Simulation summary

crystal, space group, case, method, result, experimental value
EuCuCoP2, "I-4m2, No. 119", -, LDA+U, density of states within about 0.2 eV of the Fermi level 0.680 states/eV per atom; spin polarisation near the Fermi level 6.59 %; largest spin moment on one atom 6.654 μB, -
MgPtPdSi, "F-43m, No. 216", -, HSEsol, density of states within about 0.2 eV of the Fermi level 0.299 states/eV per atom; mean Fermi velocity 10.60 10⁵ m/s; shear modulus (Hill average) 32.19 GPa; Young's modulus (Hill average) 90.95 GPa; elastic constant C11 201.0 GPa; elastic constant C12 160.0 GPa, -
Hf3Bi, "Pm-3n, No. 223", -, PBEsol, density of states within about 0.2 eV of the Fermi level 1.236 states/eV per atom; elastic constant C11 221.9 GPa; elastic constant C12 57.36 GPa; elastic constant C44 -11.70 GPa, -
L12 Pt3In, "Pm-3m, No. 221", -, WC, density of states within about 0.2 eV of the Fermi level 0.771 states/eV per atom; mean Fermi velocity 3.885 10⁵ m/s, -
WOBr3, C2/m, +1% uniaxial strain along [100], vdW-DF-cx, "density of states within about 0.2 eV of the Fermi level 0.984 states/eV per atom; energy relative to the unstrained cell 0.190 meV/atom; uniaxial stress, positive in tension 0.191 GPa", -
ZrNbAlC, "P-6m2, No. 187", -, PBEsol, density of states within about 0.2 eV of the Fermi level 0.382 states/eV per atom; shear modulus (Hill average) 104.0 GPa; Young's modulus (Hill average) 256.4 GPa; elastic constant C11 296.5 GPa; elastic constant C12 93.89 GPa; elastic constant C13 99.05 GPa, -
ScZn5, F-43m, on the lattice of ScCu5, LDA, density of states within about 0.2 eV of the Fermi level 0.361 states/eV per atom, -
Hf2SnSe6, "R-3, No. 148", -, LDA, density of states within about 0.2 eV of the Fermi level 0.217 states/eV per atom, -
LiMgLaPd2, "I-4m2, No. 119", +0.8% uniaxial deformation along [100], PBEsol, "density of states within about 0.2 eV of the Fermi level 0.483 states/eV per atom; energy relative to the unstrained cell 0.219 meV/atom; uniaxial stress, positive in tension 0.474 GPa", -
ZrPtIn5, "P4/mmm, No. 123", -, HSE06, density of states within about 0.2 eV of the Fermi level 0.339 states/eV per atom, -
Cu4Si, "I4/m, No. 87", -, LDA, density of states within about 0.2 eV of the Fermi level 0.245 states/eV per atom; shear modulus (Hill average) 65.33 GPa; Young's modulus (Hill average) 175.9 GPa; elastic constant C11 267.9 GPa; elastic constant C12 154.6 GPa; elastic constant C13 158.6 GPa, -
Sn2Si2Ge, "R3m, No. 160", -, OFR2, density of states within about 0.2 eV of the Fermi level 0.029 states/eV per atom, -
TiNbCu2, "P4/mmm, No. 123", -, r2SCAN-L, density of states within about 0.2 eV of the Fermi level 0.939 states/eV per atom; mean Fermi velocity 4.127 10⁵ m/s, -
Mn2AlB2 MAB phase, Cmmm, -1% uniaxial strain along [100], LDA, density of states within about 0.2 eV of the Fermi level 0.646 states/eV per atom; spin polarisation near the Fermi level 19.89 %; largest spin moment on one atom 0.339 μB, "unstrained Mn2AlB2 (Cmmm): ordered moment = 0.71 μB (for Mn, 1.6 K, neutron powder diffraction)"
BaAuGaGe2, "I-4m2, No. 119", -, rev-vdW-DF2, density of states within about 0.2 eV of the Fermi level 0.269 states/eV per atom, -
SrLaSi2, "Pmc21, No. 26", -, SOGGA, density of states within about 0.2 eV of the Fermi level 0.787 states/eV per atom, -
SrCuO2, Cmcm, at 7.5 GPa, optB88-vdW, density of states within about 0.2 eV of the Fermi level 0.173 states/eV per atom, -
TaRh2, "Cmcm, No. 63", constrained to the TaPt2 lattice, PBEsol, "density of states within about 0.2 eV of the Fermi level 0.936 states/eV per atom; Drude plasma energy (mean over directions) 3.773 eV; resistivity times mean free path, ρλ (mean over directions) 11.87 10⁻¹⁶ Ω m²", -
MgCu4In, "F-43m, No. 216", -, PBEsol, density of states within about 0.2 eV of the Fermi level 0.453 states/eV per atom, -
CuSnPTe, R3m, -, LAK, density of states within about 0.2 eV of the Fermi level 0.187 states/eV per atom; mean Fermi velocity 3.884 10⁵ m/s, -
ScNi2Si2, "I4/mmm, No. 139", -, r2SCAN, density of states within about 0.2 eV of the Fermi level 0.663 states/eV per atom, -
AlTaPt2, Pmm2, on the lattice of MgTaPt2, MS2, density of states within about 0.2 eV of the Fermi level 0.462 states/eV per atom; mean Fermi velocity 4.550 10⁵ m/s, -
Ta2Pd, "P4/nmm, No. 129", "[001], [100] shear strain component = +1.5%", rMS-RPBEl, density of states within about 0.2 eV of the Fermi level 0.809 states/eV per atom, -
face-centered cubic Au, -, +3% uniaxial deformation along [001], HSE06, "density of states within about 0.2 eV of the Fermi level 0.235 states/eV per atom; mean Fermi velocity 16.35 10⁵ m/s; energy relative to the unstrained cell 2.073 meV/atom; uniaxial stress, positive in tension 1.128 GPa", -